Compound	Symmetry	experimental value	Theory	Mean atomic volume [A^3/atom]
fcc Au	-	volume 16.96 Å³/atom (diffraction)	GGA-PBEsol	17.3
Sr2TiSnO6	Fm-3m	-	PBE+U	13.1